DFT results

PET-OMAD-S (machine-learned potential) predicts that AgCa3Sr (space group Pm-3m, no. 221) has a volume of 40 Å³/atom.

MACE-MPA-0 (machine-learned potential) predicts that RbScZnBr6 (space group P312) has a volume of 36 Å³/atom.

LDA predicts that In2Ga3P3Te3 (space group Pmm2) has a volume of 26 Å³/atom.

PET-MAD-S 1.6 (machine-learned potential) gives La2Cl3I3 (space group P-6) a volume of 32 Å³/atom.

LDA predicts that AsSeCl (space group P3m1, no. 156) (P = 3 GPa) has a volume of 21 Å³/atom.

LDA predicts that SnTiS4 (space group I-4, no. 82) has a volume of 23 Å³/atom.

r²SCAN predicts that VMgKO4 (space group Cmcm, no. 63) has a volume of 13 Å³/atom.

EAM (force field) predicts that AuMoZr2 (space group Fm-3m, no. 225) has a volume of 20 Å³/atom.

PBEsol predicts that InAuZr (space group P63/mmc, no. 194) has a volume of 20 Å³/atom.

r2SCAN+D3(BJ) gives Zn3HgS3Se (space group R3m, no. 160) a volume of 21 Å³/atom.

MACE-MPA-0 (machine-learned potential) predicts that BaLaCd2Sn2 (space group P-3m1) has a volume of 31 Å³/atom.

r2SCAN+rVV10 predicts that NbS2 (space group R-3m) (at 0.5 GPa) has a volume of 20 Å³/atom.

GFN1-xTB (tight binding) gives B3N2P (space group C222) (at 1.5 GPa) a volume of 8 Å³/atom.

r²SCAN predicts that AlGa4P3As2 (space group Imm2, no. 44) has a volume of 21 Å³/atom.

r²SCAN gives FrCs5H2F4 (space group C2/m) a volume of 29 Å³/atom.

PBEsol predicts that Co2CaSi2 (space group I4/mmm, no. 139) has a volume of 15 Å³/atom.

SG4 gives Al2GaN3 (space group Immm, no. 71) a volume of 9 Å³/atom.

optPBE-vdW gives Bi3AgS6 (space group P-1, no. 2) (uniaxial strain ε = +0.8% along [010]) a volume of 25 Å³/atom.

HSE06+D3 gives Sb2S2Se (space group R-3m, no. 166) ((0001) plane strained biaxially by -0.75%) a volume of 25 Å³/atom.

Stillinger-Weber (force field) gives HgCd4SeTe4 (space group I-4m2, no. 119) a volume of 33 Å³/atom.

PBEsol predicts that open-framework Si (Si24) has a volume of 22 Å³/atom. As measured, Si (Fd-3m) has a volume of 20.02 Å³/atom (298 K, diffraction).

r²SCAN gives PdRbH3 (space group P63/mmc, no. 194) a volume of 16 Å³/atom.

LDA gives NbSe (space group P63/mmc, no. 194) a volume of 17 Å³/atom.

optB88-vdW predicts that rock-salt ScN ((110) plane strained biaxially by +3%) has a volume of 12 Å³/atom. In experiments on unstrained ScN (Fm-3m), the volume is 11.39 Å³/atom (diffraction).

MACE-MPA-0 (machine-learned potential) predicts that TiSiO4 (space group F-43m, no. 216) ((001) plane strained biaxially by -1.5%) has a volume of 21 Å³/atom.

LDA predicts that Pd2Cu2Zn (space group I4/mmm) has a volume of 12 Å³/atom.

PET-OMat-S (machine-learned potential) predicts that FeS (space group P63/mmc) has a volume of 12 Å³/atom. Measurements on FeS (P-62c) find a volume of 15.08 Å³/atom (294 K, diffraction).

HSE06 gives Mo7Nb (space group P4/mmm, no. 123) a volume of 16 Å³/atom.

r²SCAN predicts that Hf2Y2GeSi (space group P4mm, no. 99) has a volume of 23 Å³/atom.

r2SCAN+SOC predicts that CaMgLa2 (space group Pmm2) has a volume of 34 Å³/atom.

HSE06 gives Co2Ru3Mo (space group P-6m2, no. 187) (remark: doubtful) a volume of 14 Å³/atom.

r²SCAN gives sphalerite ZnTe (uniaxial strain ε = +1% along [111]) a volume of 29 Å³/atom. In the lab, unstrained ZnTe (F-43m) shows a volume of 28.22 Å³/atom (diffraction).